| formula | space group | system | expt. | method | remark | result |
|---|---|---|---|---|---|---|
| Co1 Nb1 Ru3 Ti3 | Amm2, #38 | Al substituting for Co (AlCo), substituted fraction x = 1/4 | - | PBEsol | - | lattice constant a 3.060 angstrom; lattice parameter b 8.663 angstrom; lattice parameter c 8.645 angstrom; average nearest-neighbor distance at the 14-coordinate dopant site 2.836 angstrom; volumetric strain based on volume per atom 1.009 % |
| BaSiGe | P213 | - | - | PBEsol | - | ΔH_mix relative to BaSi2 (P4332) and BaGe2 (P4332) 14.90 meV atom⁻¹ |
| Ag2 Au1 F6 Ga1 | C2/m, #12 | neutral Cu in an interstitial position (Cu(i)), 30-atom cell, μi = μi(pure element) | - | HSE06 | doubtful: it includes the strain energy of another functional's geometry | formation energy 1.34 eV |
| Cu2 Rh1 Zn5 | C2/m, #12 | neutral antisite Rh on the Zn sublattice (RhZn) (next to 4 Rh and 8 Zn), periodic cell with 32 atoms | - | r2SCAN | - | average outward breathing displacement of the defect's nearest neighbours -0.003 angstrom; maximum displacement of a host atom from its unrelaxed position 0.155 angstrom |
| Ag1 La1 O1 Se1(100) surface | P4/nmm, #129 | 4.1 Å thick | - | HSE06 | - | theoretical minimum direct energy gap 2.028 eV |
| Cu4 Hg2 S4 Se3 Si2 Te1 | P1, #1 | - | - | PET-OMat-S (machine-learned potential) | - | bulk modulus B 62 GPa |
| Cu2 O4 Y1 | I41/a, #88 | - | - | MACE-MPA-0 (machine-learned potential) | - | cell volume per atom 11.3 Å³/atom |
| Cr2 N1 Rh1(11-20) surface | R3m, #160 | 5.4 Å thick | - | r2SCAN | doubtful | vacuum work function 4.37 eV |
| Cr2 Cu1 O4 | Fd-3m, #227 | neutral antisite Cu on the Cr sublattice (CuCr), periodic cell with 28 atoms | - | HSE06 | doubtful | total magnetic moment per cell 15 μ_B; largest on-site spin moment 2.870 μ_B |
| As6 Sc5 Ti1 | C2/m, #12 | - | - | MACE-MPA-0 (machine-learned potential) | - | cell volume per atom 20.0 Å³/atom |
| In1 Pd5 Sb1 | P4/mmm, #123 | Zn substituting for Pd (ZnPd) (12-fold site), substituted fraction x = 1/20 | - | AM05 | doubtful: it includes the strain energy of another functional's geometry | substitution energy E_sub 0.46 eV |
| Ag1 Pd5 Zn4 | P4/mmm, #123 | - | - | MACE-MPA-0 (machine-learned potential) | - | C44 73.49 GPa; polycrystalline Poisson's ratio ν (Hill average) 0.367; polycrystalline P-wave velocity 4.155 km s⁻¹; S-wave velocity of the polycrystalline material 1.905 km s⁻¹; θD from elastic constants 259.8 K |
| La2Ru2GeSi | P4mm | neutral Ru vacancy, 24-atom cell | - | HSE06 | - | N(E) within ~0.4 eV of EF 0.583 states/eV per atom |
| Cd1 Cu2 Ge1 Te4 | I-42m, #121 | Zn substituting for Cu (ZnCu), substituted fraction x = 1/8 | - | PBEsol | - | substitution energy E_sub -0.16 eV |
| L10 CoPt | P4/mmm | Mn substituting for Co, 12.5% Mn | - | PBEsol | - | lattice constant a 2.667 angstrom; lattice parameter c 3.683 angstrom; average nearest-neighbor distance at the 12-coordinate dopant site 2.665 angstrom; volumetric strain based on volume per atom 1.153 % |
| Bi4 Ge1 Se8 Sn1 | Cm, #8 | atomically thin sheet, 1-layer-thick film | - | r²SCAN+D3(BJ) | - | average nearest-neighbour interatomic distance 2.816 angstrom; height difference Δz between the highest and lowest atoms 10.89 angstrom; lattice constant a 4.084 angstrom; lattice parameter b 7.072 angstrom |
| Ge2 Ru3 Si1 Zr3 | P-62m, #189 | - | - | HISS | - | cell volume per atom 15.9 Å³/atom |
| orthorhombic Ba2SiO4 | - | - | a = 7.513, b = 5.772, c = 10.225 Å (diffraction, on the paper's own axes), density 5.48 g/cm³ (Eu2+-activated phosphor) | r2SCAN | - | lattice constant a 7.519 angstrom; lattice parameter b 5.804 angstrom; lattice parameter c 10.25 angstrom; theoretical density 5.444 g/cc; average nearest-neighbour interatomic distance 1.929 angstrom; mean nearest-neighbour distance of Ba 2.658 angstrom |
| CrPd8 | I4/mmm | - | - | PET-OMat-S (machine-learned potential) | not the ground state | Hill-averaged shear modulus GH 56.32 GPa; Hill-averaged Young's modulus 150.7 GPa; C11 252.8 GPa; C12 58.52 GPa; C13 141.0 GPa; C33 221.3 GPa |
| LuSBr | Pmmn | P substituting for S, 1 in 8 | - | rVV10 | - | substitution energy E_sub 3.29 eV |
| Pt2 S1 Se5 V1 | - | atomically thin sheet | - | r2SCAN | doubtful | conduction band minimum below the vacuum level 5.05 eV |
| Hf1 S2 Te2 Zr1 | P2/m, #10 | - | - | HISS+SOC | - | theoretical electronic band gap 0.00 eV |
| As2 Co1 O6(10-11) surface | P-31m, #162 | 6.1 Å thick | - | r²SCAN+rVV10 | not the ground state | conduction band minimum below the vacuum level 5.12 eV |
| Ir1 Sr1 Zn2(10-10) surface | P63/mmc, #194 | 11.2 Å thick | - | r2SCAN | - | theoretical electronic band gap 0.00 eV |